{"compound": "Y2Mo3O12", "space_group": "C2/c", "method": "DFT (r2SCAN)", "density [g/cc]": 4.80, "signed distance to the hull of all other phases (positive above) [meV per atom]": -16, "cohesive energy per atom [eV/atom]": 6.21, "experiment": "Y2Mo3O12 (tetragonal, P-421m): density 4.79 g/cm³"}
{"compound": "Hg₃As₄O₈", "space_group": "P2/c", "method": "r2SCAN+rVV10", "ΔHf [eV/atom]": -0.90}
{"compound": "CmVO₄", "space_group": "I4₁/amd", "method": "r2SCAN+U", "remark": "without scattering by spins", "κL along a at 300 K (BTE, r2SCAN+U) [W m-1 K-1]": 7.35, "lattice thermal conductivity along the b axis at 300 K (BTE, r2SCAN+U) [W m-1 K-1]": 7.35, "lattice thermal conductivity along the c axis at 300 K (BTE, r2SCAN+U) [W m-1 K-1]": 8.81, "largest principal value of the r2SCAN+U BTE lattice thermal conductivity tensor at 300 K [W m-1 K-1]": 8.81, "average κL at 300 K without isotope scattering (r2SCAN+U, phonon BTE) [W m-1 K-1]": 7.84}
{"compound": "MgOsSe₄", "space_group": "Pna2₁", "method": "DFT (r2SCAN)", "B0 [GPa]": 95}
{"compound": "Zn₃BeSe₄", "space_group": "P4̄3m", "method": "DD-RSH-CAM with spin-orbit coupling", "calculated DD-RSH-CAM minimum direct gap minus fundamental gap [eV]": 0.00}
{"compound": "Ca₂TeI₂", "space_group": "Immm", "method": "HSE06+D3", "net spin moment [Bohr magnetons per atom]": 0.00}
{"compound": "Ag₃Ir₇S₁₂", "space_group": "P3̄1m", "system": "spin polarization neglected", "method": "hybrid DFT (HSE06)", "calculated energy gap [eV]": 1.17}
{"compound": "Zr₃TiN₄", "space_group": "P3̄m1", "system": "(101̄2)-oriented surface", "method": "DFT (r2SCAN)", "electron work function [eV]": 3.78}
{"compound": "CaHgO2", "space_group": "C2/m", "method": "r2SCAN+rVV10", "cell volume per atom [A^3/atom]": 16.3}
{"compound": "Ag₂HgSnTe₂Se₂", "space_group": "C2", "method": "hybrid DFT (HSE06)", "calculated energy gap [eV]": 0.45}
{"compound": "BaW₂ReN₆", "space_group": "Amm2", "method": "DFT (r2SCAN)", "net spin moment [Bohr magnetons per atom]": 0.00}
{"compound": "KNaCuAsS₄", "space_group": "I4̄", "method": "an optimally tuned hybrid with spin-orbit coupling", "calculated energy gap [eV]": 2.85}
{"compound": "Pd₆Te₅Se", "space_group": "P6̄2m", "method": "DFT (r2SCAN)", "net spin moment [Bohr magnetons per atom]": 0.00}
{"compound": "NH4In4IBr4", "space_group": "P-4", "method": "r2SCAN+rVV10", "signed distance to the hull of all other phases (positive above) [meV per atom]": 34}
{"compound": "FeV2O6", "space_group": "C2/c", "method": "r2SCAN+U", "B0 [GPa]": 62}
{"compound": "LuFe₃CoAs₁₂", "space_group": "R3̄", "method": "DFT (r2SCAN)", "B0 [GPa]": 129}
{"compound": "Na2TaWO6", "space_group": "R-3", "method": "DFT (r2SCAN)", "calculated energy gap [eV]": 0.00}
{"compound": "K₂Pd₂Ge", "space_group": "Immm", "method": "DFT (r2SCAN)", "density [g/cc]": 4.83, "signed distance to the hull of all other phases (positive above) [meV per atom]": 81, "cohesive energy per atom [eV/atom]": 2.99, "D(EF) [per eV per atom]": 0.41}
{"compound": "BaSr2TiO5", "space_group": "P4/ncc", "method": "MPB, on r2SCAN with the gap of HSE06", "shortest wavelength with anomalous dispersion in a waveguide [nm]": 643}
{"compound": "CuO (copper(II) oxide)", "space_group": "P2/m", "method": "r2SCAN+U", "maximum local magnetic moment [μB]": 0.65, "volume magnetization μ0M [T]": 0.00, "lowest energy among non-FM spin configurations, referenced to FM [meV per magnetic atom]": -52, "experiment": "CuO (C2/c): ordered moment 0.64 μB (for Cu)"}
{"compound": "Ca₂Y₆SbSe₇", "space_group": "R3̄m", "method": "DFT (r2SCAN)", "ΔHf [eV/atom]": -2.01}
{"compound": "BaSO₄ (barium sulfate)", "space_group": "Pnma", "system": "element: O, hole: whole", "method": "DFT (r2SCAN)", "offset of the first spectral maximum above the first inflection [eV]": 1.9}
{"compound": "MgCdInAsSe2", "space_group": "P63mc", "method": "TASK", "calculated energy gap [eV]": 1.70}
{"compound": "Ba₆CoSc₂Ta₃O₁₈", "space_group": "P3̄m1", "method": "r2SCAN+rVV10", "B0 [GPa]": 171}
{"compound": "Ge₂SeS", "space_group": "Pmn2₁", "method": "r2SCAN+rVV10", "B0 [GPa]": 30}
{"compound": "In₂PS", "space_group": "I4₁/amd", "method": "DFT (r2SCAN)", "G [GPa]": 42, "elastic modulus [GPa]": 107}
{"compound": "GeNbOBr5", "space_group": "Cm", "method": "DFT (r2SCAN)", "ΔHf [eV/atom]": -1.14}
{"compound": "Ge3Si2As", "space_group": "R-3m", "method": "r2SCAN+D4", "B0 [GPa]": 49}
{"compound": "Y₃Se₄", "space_group": "Cmmm", "system": "(2 0 1)-oriented surface", "method": "DFT (r2SCAN)", "electron work function [eV]": 3.26}
{"compound": "La₃Au₃BiSb₃", "space_group": "R3c", "system": "temperature: 900, bands: hse06, carriers: holes, doping: 19", "method": "AMSET without the carriers' screening of phonons (r2SCAN's bands fitted to HSE06's, with spin-orbit coupling)", "thermoelectric power from AMSET for 10¹⁹ holes/cm³ at 900 K [μV K⁻¹]": 282, "peak thermoelectric power factor (PF) for holes calculated with AMSET at 900 K [μW/(cm K²)]": 37.8, "AMSET best-axis power factor S²σ at optimal hole doping at 900 K [μW/(cm K²)]": 41.0, "p-type power factor anisotropy at 900 K (AMSET, best-axis peak over worst-axis value at the same doping)": 1.1, "maximum p-type thermoelectric figure of merit at 900 K (assumed κL)": 1.95}
{"compound": "Tl₄Ni₃PdO₁₄", "space_group": "R3̄m", "system": "temperature: 900, bands: hse06, carriers: electrons, doping: 19", "method": "r2SCAN's bands fitted to HSE06's (with spin-orbit coupling)", "Eg of the adopted band structure in HSE06 with spin-orbit interaction [eV]": 2.00}
{"compound": "Sr3SnI2", "space_group": "Fddd", "method": "hybrid DFT (HSE06)", "calculated Eg^dir [eV]": 0.83}